{"compound": "Fe₃Ni₅", "space_group": "P4/mmm", "system": "under an applied pressure of 6 GPa", "method": "EAM (force field)", "volume [Å³ per atom]": 10}
{"compound": "Co₂TaSi₂", "space_group": "I4/mmm", "method": "MVS", "calculated band gap [eV]": 0.0}
{"compound": "CsCl-type FeAl", "system": "(111)-plane biaxial strain: +1.6%", "method": "SevenNet-l3i5 (machine-learned potential)", "volume [Å³ per atom]": 12, "measured": "unstrained FeAl (Pm-3m): volume 12.32 Å³/atom (diffraction)"}
{"compound": "LiAgCrO₄", "space_group": "I4̄", "system": "ε_[001] = +3.6%, uniaxial", "method": "revTPSS", "energy relative to the unstrained cell [meV/atom]": 1.302, "uniaxial stress, positive in tension [GPa]": 0.827}
{"compound": "Ti₅Co₂", "space_group": "C2/c", "method": "HSEsol", "remark": "doubtful: the average over energy may be far from the value at the Fermi level itself, and can even change the other way", "density of states within about 0.4 eV of the Fermi level [states/eV per atom]": 0.397}
{"compound": "Nb₂WSi₃C₆", "space_group": "P3m1", "system": "+2% uniaxial deformation along [11̄00], cell otherwise fixed", "method": "HSE06", "density of states within about 0.4 eV of the Fermi level [states/eV per atom]": 0.198}
{"compound": "Ba₂SnTe₃", "space_group": "C2/c", "system": "(001)-plane biaxial strain: +1.5%", "method": "HSE06", "longest distance from Ba to its first shell of neighbours [Å]": 3.538, "strain normal to the (001) plane [%]": -0.923}
{"compound": "Mn₂Hf₂CSi₂", "space_group": "I4/mmm", "system": "spin polarisation off", "method": "PBEsol", "volume [Å³ per atom]": 13}
{"compound": "Ag₂BiSbO₄", "space_group": "C2", "method": "r²SCAN+D3(BJ)", "electron effective mass [electron masses]": 0.72}
{"compound": "PdCoIn4", "space_group": "P4/mmm", "method": "PET-OMat-S (machine-learned potential)", "elastic constant C44 [GPa]": 19.76, "Poisson's ratio (Hill average)": 0.385, "longitudinal speed of sound in a polycrystal [km/s]": 3.578, "transverse speed of sound in a polycrystal [km/s]": 1.549, "elastic Debye temperature [K]": 188.2}
{"compound": "ordered Sr₀.₅Ca₀.₅O₂", "space_group": "C2", "method": "MACE-MPA-0 (machine-learned potential)", "formation energy [eV per atom]": -2.1}
{"compound": "C28H24N2O4Se4", "space_group": "P-1", "method": "rVV10", "calculated band gap [eV]": 1.0}